{"compound": "mäkinenite (nickel selenide)", "system": "(112̄0) surface plane, 14.8 Å thick film", "method": "DFT (PBEsol)", "specific surface energy [J/m2]": 0.70}
{"compound": "BeZn4SeTe4", "space_group": "Cm", "system": "Sb substituting for Zn (site 4 of 4), 1 in 12", "method": "MACE-MPA-0 (machine-learned potential)", "substitution energy [eV]": 2.43}
{"compound": "CsKAgSbCl6", "space_group": "F-43m", "method": "r2SCAN meta-GGA", "electron band mass [m_0]": 0.36}
{"compound": "SnSi₅Ge₆", "space_group": "No. 8", "system": "neutral Sn-on-Ge antisite defect (site 5 of 6), 36 atoms/cell", "method": "HSEsol", "calculated maximum gap around the Fermi energy [eV]": 0.998, "calculated gap between the highest occupied and lowest unoccupied levels [eV]": 0.998}
{"compound": "(101)-oriented rutile titanium dioxide surface", "system": "7.4 Å thick film", "method": "AM05", "ionization potential (IP) [eV]": 6.26, "lab value": "TiO2 (P42/mnm): ionisation energy = 8 eV ((110) face)"}
{"compound": "KNa₃Ag₈S₆", "space_group": "No. 8", "method": "r2SCAN meta-GGA", "E_mix (ref. K₂Ag₄S₃ and Na₂Ag₄S₃, both C2/m) [meV/atom]": 4.78}
{"compound": "GaInN2", "space_group": "P3m1", "method": "HSE03", "calculated maximum gap around the Fermi energy [eV]": 1.237, "calculated gap between the highest occupied and lowest unoccupied levels [eV]": 1.237, "lab value": "In0.5Ga0.5N (alloy, wurtzite, P63mc): band gap = 1.75 eV (film, 295 K, optical absorption)"}
{"compound": "(110)-oriented chalcopyrite magnesium silicon arsenide surface", "space_group": "No. 122", "system": "8.4 Å thick film", "method": "r2SCAN meta-GGA", "ionization potential (IP) [eV]": 5.41}
{"compound": "(010)-oriented ScGaAlN₃ surface", "space_group": "No. 44", "system": "8.8 Å thick film", "method": "DFT (PBE)", "calculated E_gap [eV]": 1.92}
{"compound": "(010)-oriented ordered Ga₀.₅Al₀.₅Sb surface", "space_group": "No. 26", "system": "15.2 Å thick film", "method": "PBE+D3(BJ)", "remark": "doubtful: it includes the strain energy of another functional's geometry", "specific surface energy [J/m2]": 0.69}
{"compound": "ordered Zr₀.₅Ti₀.₅S₂", "space_group": "No. 11", "method": "r2SCAN meta-GGA", "remark": "doubtful: it includes the strain energy of another functional's geometry", "enthalpy of formation [eV/atom]": -1.54}
{"compound": "CuIn₂O₄", "space_group": "No. 227", "system": "neutral Cu vacancy defect, 28-site supercell, all Δμ = 0 relative to the elemental phases", "method": "MACE-MPA-0 (machine-learned potential)", "ΔEf [eV]": 2.50}
{"compound": "Cd2Sn2As3P", "space_group": "C2", "method": "DFT-LDA", "volume per atom [Å3/atom]": 26.4}
{"compound": "InSb₃Te₆", "space_group": "No. 8", "method": "DFT (PBE)", "calculated E_gap [eV]": 0.00}
{"compound": "Pb3C2Ge", "space_group": "P3m1", "system": "(11-20) surface, 8.0 Å film", "method": "PET-OMAD-S (machine-learned potential)", "specific surface energy [J/m2]": 0.60}
{"compound": "hexagonal lanthanum oxide", "space_group": "No. 164", "system": "neutral O vacancy defect (4-fold site), oxygen-rich, 30 atoms/cell", "method": "MACE-MPA-0 (machine-learned potential)", "ΔEf [eV]": 6.01}